1. PbCdI4 (space group P3m1), +2.4% biaxial strain in the (0001) plane: DFT (LDA) atomic volume 37.4 Å3/atom
2. GeSi4C4Sn (space group Imm2), +1% biaxial strain in the (001) plane: GFN1-xTB (tight binding) atomic volume 13.4 Å3/atom
3. ordered HgS₀.₇₅Te₀.₂₅ (space group #156): DFT-PBEsol atomic volume 27.7 Å3/atom
4. rutile GeO2 (space group P42/mnm), +2.4% biaxial strain in the (001) plane: MACE-MPA-0 (machine-learned potential) atomic volume 10.1 Å3/atom; vs lab value: unstrained GeO2 (P42/mnm): volume = 9.26 Å³/atom (diffraction)
5. WAsI (space group #6): r2SCAN+D3(BJ) atomic volume 23.6 Å3/atom
6. cubic NaMgF₃: DFT-PBEsol atomic volume 12.0 Å3/atom; vs lab value: NaMgF3 (Pnma): volume = 11.31 Å³/atom (diffraction)
7. Cu4As2S (space group P4/mmm): optB88-vdW atomic volume 17.5 Å3/atom
8. Ag₂PbSnTe₄ (space group #82), +0.8% biaxial strain in the (001) plane: DFT-PBEsol atomic volume 35.7 Å3/atom
9. TaNbCN (space group #123): DFT-PBEsol atomic volume 10.7 Å3/atom
10. KNa₂PS₄ (space group #121): DFT (LDA) atomic volume 23.1 Å3/atom
11. AlB₂P₃ (space group #156), -1% uniaxial strain along [0001]: DFT-PBE atomic volume 14.4 Å3/atom
12. NaLi₂Bi₃S₆ (space group #12): DFT-PBE atomic volume 22.7 Å3/atom